First-principles data

PET-OMAD-S (machine-learned potential) predicts that RhNaCs$_2$Cl$_6$ [P$\bar{3}$m1, No. 164] has an isotropic shear modulus μ (Hill approximation) of 5.13 GPa, a modulus of elasticity (Hill average) of 12.89 GPa, a C$_{11}$ of 23.02 GPa, a C$_{12}$ of 6.67 GPa, a C$_{13}$ of 0.57 GPa and a C$_{33}$ of 19.00 GPa.
vdW-DF-cx gives BiRbK$_2$F$_6$ [R3, No. 146] an average volume per atom of 20.3 Å³/atom.
r2SCAN predicts that PdNiPt$_8$ [P4/m, No. 83] (+1.6% biaxial strain in the (001) plane) has a theoretical bandgap energy of 0.00 eV.
r2SCAN predicts that TiNi2Pt2 [C2/m] has a DOS within ~0.4 eV of E$_F$ of 1.175 states/eV per atom, a highest zone-center phonon frequency of the computed cell of 233.7 cm^-1 and an E$_{mix}$ (ref. TiNi$_4$ and TiPt$_4$, both I4/m) of -69.56 meV atom⁻¹.
WC predicts that Pb$_2$MgSSe$_2$ [P$\bar{3}$m1, No. 164] has a m$_h$* (harmonic average over directions) of 0.177 m_0.
MS-PBEl predicts that PtW [Pmma, No. 51] has a DOS within ~0.2 eV of E$_F$ of 0.634 states/eV per atom and a mean magnitude of the group velocity on the Fermi surface of 4.052 10⁵ m/s.
PBEsol predicts that Al$_3$GaN$_4$ [C2/m, No. 12] (-1.5% biaxial strain in the (001) plane) has an average volume per atom of 8.4 Å³/atom.
PET-MAD-S 1.6 (machine-learned potential) predicts that Rb$_6$OPo$_2$ [P$\bar{3}$m1, No. 164] (remark: without LO-TO splitting) has a highest phonon wavenumber at q = 0 (without LO–TO splitting) of 265 cm^-1.
r2SCAN gives InCo [Pm$\bar{3}$m, No. 221] a magnetization M of 0.39 μB per atom.
r2SCAN+D3(BJ) gives Sn$_2$ZrS$_5$Se [P3m1, No. 156] (+1.6% biaxial strain in the (0001) plane) a theoretical minimum direct band gap of 1.621 eV.
PBEsol predicts that TiSc$_2$Se$_4$ [Cmmm, No. 65] (on the lattice of Sc2HfSe4) has a DOS within ~0.2 eV of E$_F$ of 0.623 states/eV per atom, a spin polarization P close to the Fermi level of 38.70 % and a highest spin magnetic moment among all atomic sites of 0.621 Bohr magnetons.
PBEsol predicts that α-Sn [Fd$\bar{3}$m, No. 227] (+2.4% biaxial strain in the (001) plane) has a theoretical bandgap energy of 0.00 eV. Measurements on unstrained Sn (Fd-3m) find a band gap of 0 eV (at an unstated temperature).
HSE06 predicts that Cd$_2$ZnSe$_3$ [P3m1, No. 156] (-3% uniaxial strain along [0001]) has a lattice parameter a of 4.272 Å, a lattice constant c of 20.26 Å, a calculated density of 5.469 g/cc, an average nearest-neighbor distance of 2.550 Å, a distance from cadmium to the closest atom in its first coordination shell of 2.620 Å and a longest Cd–X distance (X = first-shell neighbor) of 2.631 Å.
r2SCAN gives ZnCdMgO$_3$ [P3m1, No. 156] (-1% biaxial strain in the (0001) plane) an average volume per atom of 13.1 Å³/atom.
r2SCAN predicts that Rb$_2$N$_3$I [P4/mbm, No. 127] has a theoretical bandgap energy of 4.67 eV.
HSE06 predicts that Ru [R$\bar{3}$m, No. 166] (remark: without LO-TO splitting) has a highest phonon wavenumber at q = 0 (without LO–TO splitting) of 282 cm^-1.
SOGGA11 gives PbSr$_4$S$_5$ [I4/mmm, No. 139] an electron effective mass of 0.23 m_0.
PBEsol predicts that ScSbSe [I4/mmm] has an average volume per atom of 22.4 Å³/atom.
LDA gives Sn$_2$Cu [C2/m, No. 12] (on the lattice of AgSn2) a DOS within ~0.2 eV of E$_F$ of 0.405 states/eV per atom.
r2SCAN gives Ti$_3$TaSi$_4$ [Pmm2, No. 25] a calculated density of 6.027 g/cc, an average nearest-neighbor distance of 2.659 Å, a lattice parameter a of 2.891 Å, a b-axis lattice constant of 8.352 Å, a lattice constant c of 4.985 Å and an average Ta-site bond length (12 nearest neighbors) of 2.789 Å.
PBEsol gives GeSi7C2 [R3m] (-2% biaxial strain in the (0001) plane) a DOS within ~0.2 eV of E$_F$ of 0.161 states/eV per atom, a strain energy of 7.048 meV atom⁻¹ and a mean in-plane normal stress in the tension-positive convention of -3.444 GPa.
PBEsol gives CuBa$_2$O$_4$ [I4/mmm, No. 139] (remark: doubtful) a phonon-limited electrical resistivity ρ$_c$ at 300 K of 152.8 uOhm cm.
r2SCAN+SOC predicts that WV [Fd$\bar{3}$m, No. 227] (-0.75% biaxial strain in the (111) plane) has a DOS within ~0.2 eV of E$_F$ of 0.907 states/eV per atom, a mean magnitude of the group velocity on the Fermi surface of 4.964 10⁵ m/s, a strain energy of 1.362 meV atom⁻¹ and a mean in-plane normal stress in the tension-positive convention of -1.987 GPa.
r2SCAN predicts that Ag$_2$BaSiSe$_4$ [I222, No. 23] has an electron effective mass of 0.23 m_0.